With DFT-r2SCAN, we obtain for BaTaNbO6 (barium tantalum niobium oxide) (space group Cm, monoclinic) (uniaxial strain ∥ [001]: +1.5%, transverse dimensions constant) a computed smallest direct gap of 4.221 eV.
With DFT-PBEsol, we obtain for CsRb5Au2C8N8 (space group P1) (remark: doubtful: the cell isn't fully relaxed) a volume of 22.5 Å³/atom.
Calculations on Ge3Sn3C2 (space group Pmm2, orthorhombic) with HISS yield a volume of 19.6 Å³/atom.
Calculations on the V-Ni-Pd compound V2Ni5Pd (space group I4/mmm, tetragonal) with DFT (LDA) yield a net magnetic moment of 0.28 μB/atom.
Calculations on CdHgZn2Se4 (cadmium mercury zinc selenide) (space group Cm, monoclinic) (-2% [100] uniaxial strain) with B1WC yield a computed band gap of 1.15 eV.
With DFT-PBEsol, we obtain for SrMg2AsP (space group P-3m1, trigonal) (m/n superlattice, m = 2, n = 2) a static dielectric constant of 14.7.
With MACE-MPA-0 (machine-learned potential), we obtain for the Hf-Sn compound HfSn2 (space group Cmcm, orthorhombic) a volume of 22.6 Å³/atom.
Calculations on HfSe3 (hafnium selenide) (space group P21/m, monoclinic) (+1.5% [010] uniaxial strain) with HSE06+D3(BJ) yield a computed smallest direct gap of 1.157 eV, an energy relative to the unstrained cell of 2.063 meV/atom and a uniaxial stress, positive in tension of 1.988 GPa.
With DFT-PBEsol, we obtain for HfRePtSe6 (hafnium rhenium platinum selenide) (space group P3m1, trigonal) (remark: doubtful: it includes the strain energy of another functional's geometry) a formation energy of -0.52 eV/atom.
With MS-PBEl, we obtain for ZnGaAlSO3 (space group P1, triclinic) (remark: doubtful) a hole mass (harmonic mean over directions) of 1.838 m_e.
With PET-OMat-S (machine-learned potential), we obtain for Y2PtTe (yttrium platinum telluride) (space group R3m, rhombohedral) a volume of 27.6 Å³/atom.
With SG4, we obtain for Zr2CdZn6 (space group P6/mmm) a density of states within about 0.2 eV of the Fermi level of 0.556 states/eV per atom.
With DFT-r2SCAN, we obtain for LaZnGe (lanthanum zinc germanide) (space group P-6m2, hexagonal) a density of states within about 0.4 eV of the Fermi level of 0.575 states/eV per atom and a highest zone-centre vibration of the computed cell of 238.7 cm⁻¹.
Calculations on In2SSeTe (space group Cm) with DD-RSH-CAM yield a computed smallest direct gap of 1.562 eV.
Calculations on LaLuCu2O2Se2 (space group P4mm, tetragonal) with DFT-r2SCAN yield a lowest optical phonon at the zone centre (negative if imaginary) of 47.97 cm⁻¹, a mean electronic relative permittivity of 7.304 and a long-wavelength refractive index (mean over directions) of 2.703.
With DFT-PBEsol, we obtain for Ga2Al2P3Bi (space group P3m1, trigonal) a volume of 22.7 Å³/atom.
With DFT-HSE06, we obtain for Ti2MoZr6N3 (titanium molybdenum zirconium nitride) (space group C2/m, monoclinic) (-1% [010] uniaxial strain) a computed band gap of 0.00 eV.
Calculations on the Ta-V-Cr-Co compound Ta6VCr2Co3 (space group Immm, orthorhombic) with MACE-MPA-0 (machine-learned potential) yield a transverse speed of sound in a polycrystal of 2.417 km/s and an elastic Debye temperature of 330.4 K.
Calculations on LuZr3 (space group P-6m2) with r2SCAN+SOC yield a computed band gap of 0.00 eV.
Calculations on alpha-PbO2 (space group Pbcn, orthorhombic) (+1% [100] uniaxial strain) with SCAN yield a volume of 13.8 Å³/atom. When unstrained PbO2 (Pbcn) is measured, the volume is 13.49 Å³/atom (diffraction).
With r2SCAN+rVV10, we obtain for Y2AlGaO4S2 (space group I4mm) a mean electron effective mass of 0.33 m_e.
Calculations on MgV2F6 (magnesium vanadium fluoride) (space group C2/m, monoclinic) with HSE06+D3(BJ) (remark: not the ground state; doubtful) yield a hole mass (harmonic mean over directions) of 6.483 m_e.
With DFT-HSE06, we obtain for the Mg-Pt-Ag-In compound MgPtAgIn (space group F-43m, cubic) an elastic constant C44 of 64.11 GPa and a Poisson's ratio (Hill average) of 0.362.
With optB88-vdW, we obtain for In4AsPSb2 (space group Cm, monoclinic) a volume of 31.8 Å³/atom.